How well do first-principles methods describe monoclinic RbH2PO4 (P21/m)?

Volume: calculated: r²SCAN+rVV10 12.58 Å³/atom; r2SCAN meta-GGA 13.09 Å³/atom | expt.: 13.58 Å³/atom (diffraction)